Calculated properties

compound & space group & system & expt. & method & remark & highest Γ-point phonon frequency [cm-1] \\
\hline
Heusler TiCo2Al & Fm-3m & - & - & DFT (PBEsol) & without LO-TO splitting & 353 \\
thortveitite-type indium germanate & - & - & - & DFT (PBEsol) & without LO-TO splitting & 979 \\
Na3TeO3F3 & R3 & under 12 GPa & - & DFT (PBEsol) & without LO-TO splitting & 827 \\
HfNb2V3N6 & P312 & - & - & MACE-MPA-0 (machine-learned potential) & without LO-TO splitting & 548 \\
CuAu-type copper gallium diselenide & - & - & CuGaSe2 (I-42d): highest zone-centre phonon = 257 cm⁻¹ (polarised infrared reflectivity) & DFT (PBEsol) & without LO-TO splitting & 257 \\
Rb2In2SiGe3O12 & P1 & - & - & r2SCAN meta-GGA & without LO-TO splitting & 966 \\
TiTaPd2Si2 & Amm2 & constrained to the TiTaNi2Si2 lattice & - & r2SCAN meta-GGA & without LO-TO splitting & 427 \\
Cd2Hg3S5 & R3m & - & - & r2SCAN meta-GGA & without LO-TO splitting & 288 \\
PTeS & C2/m & - & - & DFT (PBEsol) & without LO-TO splitting & 478 \\
KLaS2 & R-3m & - & - & r2SCAN meta-GGA & without LO-TO splitting & 244 \\
delafossite copper gallium oxide & - & under 5 GPa & CuGaO2 (rhombohedral delafossite, R-3m) at ambient pressure: highest zone-centre phonon = 729 cm⁻¹ (Raman spectroscopy) & DFT (PBEsol) & without LO-TO splitting & 730 \\
Ca2MgNAs & P4/mmm & - & - & DFT (PBEsol) & without LO-TO splitting & 552 \\
Pb4CdSTe4 & R-3m & (0001) plane strained biaxially by -0.8% & - & r2SCAN meta-GGA & without LO-TO splitting & 191 \\
Rb2MgCl2Br2 & I4/mmm & - & - & HSE06 hybrid DFT & without LO-TO splitting & 235 \\
SrZrSO6 & P312 & +3.6% shear strain between [11-20] and [0001] & - & r2SCAN+D3(BJ)-ATM & without LO-TO splitting & 758 \\
2H-tungsten disulfide & P63/mmc & +1.12% shear deformation between [11-20] and [0001] & WS2 (P63/mmc): highest zone-centre phonon = 438 cm⁻¹ (at 300 K, by infrared reflectance, on a pressed pellet) & rev-vdW-DF2 & without LO-TO splitting & 432 \\
Cd3HgTe4 & R3m & - & - & PET-OMat-S (machine-learned potential) & without LO-TO splitting & 145 \\
La2Ni8PtSi & Immm & - & - & r2SCAN meta-GGA & without LO-TO splitting & 356 \\
CdZn3Se4 & P-4m2 & - & - & PET-MAD-S 1.6 (machine-learned potential) & without LO-TO splitting & 230 \\
Ge5S4Te & I-4m2 & - & - & r2SCAN meta-GGA & without LO-TO splitting & 197 \\
boron tribromide & P63/m & - & - & vdW-DF-cx & without LO-TO splitting & 789 \\
Ag2CuAl3 & Cmmm & constrained to the Ru2CuAl3 lattice & - & PET-OMat-S (machine-learned potential) & without LO-TO splitting & 355 \\
Zr2MoAu & Fm-3m & - & - & HSE06 hybrid DFT & without LO-TO splitting & 191 \\
LaPdGaSn & R3m & - & - & DFT (PBEsol) & without LO-TO splitting & 186 \\
Ni3In2Se2 & R-3m & (11-20) plane strained biaxially by -2.25% & - & r2SCAN meta-GGA & without LO-TO splitting & 347 \\
zinc-blende lanthanum nitride & - & - & - & PET-MAD-S 1.6 (machine-learned potential) & without LO-TO splitting & 377 \\
BaSr3Ga4In4 & Pm & - & - & DFT (PBEsol) & without LO-TO splitting & 172 \\
ZrTiPd & P4/nmm & +1.6% (001) biaxial strain, out-of-plane dimension fixed & - & DFT (PBEsol) & without LO-TO splitting & 279 \\
BaRh3Ga2 & P6/mmm & - & - & SevenNet-0 (machine-learned potential) & without LO-TO splitting & 229 \\
ZnHgTe2 & Pmn21 & under 1 GPa & - & r2SCAN meta-GGA & without LO-TO splitting & 183 \\
CaAgAl6 & P4/mmm & - & - & PET-OMat-S (machine-learned potential) & without LO-TO splitting & 382 \\
Ca4N2ClI & P-6m2 & under 8 GPa & - & DFT (PBEsol) & without LO-TO splitting & 534 \\